crystal	space group	theory	mean atomic volume [Å3/atom]	observed
MoS2	R-3m	PBE+D3(BJ)	17	MoS2 (R3m): volume 17.73 Å³/atom (diffraction)